Simulation summary

- Ga3AlP3As [Cm], ε_[010] = +3%, uniaxial: PBEsol atomic volume 21 A^3/atom
- L12 AuCu3 [Pm-3m], +1% uniaxial strain along [001]: CHGNet 0.3.0 (machine-learned potential) atomic volume 13 A^3/atom [experiment: unstrained AuCu3 (Pm-3m): volume 13.08 Å³/atom (diffraction)]
- WMoN2 (tungsten molybdenum nitride) [P6_3/mmc], ε_[0001] = -0.75%, uniaxial: PET-OMat-S (machine-learned potential) atomic volume 10 A^3/atom
- trigonal Se [P3221]: r2SCAN atomic volume 29 A^3/atom [experiment: volume 27.26 Å³/atom (diffraction)]
- Pt3Fe [P4/mmm], +2.4% biaxial strain in the (001) plane: PBE atomic volume 15 A^3/atom [experiment: unstrained Pt3Fe (Pm-3m): volume 14.42 Å³/atom (diffraction)]
- Ba2PbSnO6 (barium lead tin oxide) [P4/mmm], ε_[100] = -0.75%, uniaxial: MACE-MPA-0 (machine-learned potential) atomic volume 15 A^3/atom
- Bi2TiAlO6 [P4/mmm], at 6 GPa: PBE atomic volume 11 A^3/atom
- rock-salt NbC [Fm-3m]: PET-MAD-S 1.6 (machine-learned potential) atomic volume 11 A^3/atom [experiment: volume 11.16 Å³/atom (diffraction)]
- Ru3IrO8 (ruthenium iridium oxide) [Cmmm], biaxial ε_∥ = +1%, (010) plane: r2SCAN atomic volume 11 A^3/atom
- Li2TaNbO6 (lithium tantalum niobium oxide) [R3], biaxial ε_∥ = +1.6%, (0001) plane: PET-MAD-S 1.6 (machine-learned potential) atomic volume 11 A^3/atom
- GeSiN2O [Cm], -1.2% biaxial strain in the (001) plane: AM05 atomic volume 13 A^3/atom
- In2GaSb3 (indium gallium antimonide) [Pm]: PET-OMat-S (machine-learned potential) atomic volume 34 A^3/atom
- TaNBr [Cmmm], under 8 GPa: PBE atomic volume 17 A^3/atom
- As [Cmce]: LDA atomic volume 21 A^3/atom [experiment: volume 22.43 Å³/atom (diffraction)]
- AgCu2Sb (silver copper antimonide) [R-3m], under 4.5 GPa: PBEsol atomic volume 15 A^3/atom
- In2GaAlN4 (indium gallium aluminum nitride) [I-4], biaxial ε_∥ = +3%, (001) plane: SevenNet-0+D3(BJ) (machine-learned potential) atomic volume 13 A^3/atom
- Ta2VC3 [P-3m1], -0.8% uniaxial strain along [0001]: MACE-MPA-0 (machine-learned potential) atomic volume 10 A^3/atom
- BaPbZr2O6 (barium lead zirconium oxide) [Pmm2], ε_[001] = +1.5%, uniaxial: MACE-MPA-0 (machine-learned potential) atomic volume 15 A^3/atom
- famatinite Ga3AlAs4, ε_[100] = +3%, uniaxial: MACE-MPA-0 (machine-learned potential) atomic volume 24 A^3/atom
- intermetallic Fe4Pd [I4/mmm]: PBE atomic volume 13 A^3/atom
- Si3P4 [P6_3/m]: MACE-MPA-0+D3(BJ) (machine-learned potential) atomic volume 21 A^3/atom
- AuCu3-type YSn3: optB88-vdW atomic volume 27 A^3/atom
- HfSnO4 (hafnium tin oxide) [Cmmm], biaxial ε_∥ = +1%, (001) plane: PBE atomic volume 13 A^3/atom
- L12 Ni3Fe, under 2.5 GPa: r2SCAN atomic volume 11 A^3/atom [experiment: Ni3Fe (Pm-3m) at ambient pressure: volume 11.14 Å³/atom (diffraction)]